Computed values

When ordered PtGe$_{0.25}$Si$_{0.75}$ (Pm) (ε_[010] = +1%, uniaxial) is calculated with PET-MAD-S 1.6 (machine-learned potential), the V/N is 15.5 Å³/atom. We ran PET-OMat-S (machine-learned potential) on TiBaO$_{3}$ (C222$_{1}$) (ε_[001] = +1.5%, uniaxial) and found that its V/N is 14.0 Å³/atom. Measurements on unstrained TiBaO3 (R3m) find a volume of 12.83 Å³/atom (diffraction). When In2GaAlP4 (P1) (Cm order with 54% unlike pairs) is calculated with PBEsol, the V/N is 22.7 Å³/atom. We ran PET-MAD-S 1.6 (machine-learned potential) on NiPd$_{2}$PtSi$_{4}$ (Pm) (pressure: 4.5 GPa) and found that its V/N is 13.8 Å³/atom. When Co$_{2}$Cr$_{3}$Si (Fd-3m) is calculated with PBE, the V/N is 11.5 Å³/atom. When Al$_{2}$FeRu (P4/mmm) (pressure: 6 GPa) is calculated with MACE-MPA-0 (machine-learned potential), the V/N is 12.3 Å³/atom. When ordered Sn$_{0.75}$Si$_{0.25}$C (Amm2) (Ima2 site ordering) is calculated with MACE-MPA-0 (machine-learned potential), the V/N is 14.8 Å³/atom. When NbGaSe$_{4}$ (P2/m) is calculated with PBE+D3(BJ), the V/N is 22.1 Å³/atom. We ran PBE on Mg2C2O3Se3 (C2) and found that its V/N is 20.6 Å³/atom. We ran AM05 on Zn2SSe (F-43m) and found that its V/N is 20.9 Å³/atom. We ran PBE on PbSi$_{5}$N$_{8}$ (Pm) and found that its V/N is 11.6 Å³/atom. We ran PET-OMat-S (machine-learned potential) on PtIr$_{5}$W$_{6}$ (Pmm2) (pressure: 10 GPa) and found that its V/N is 14.8 Å³/atom.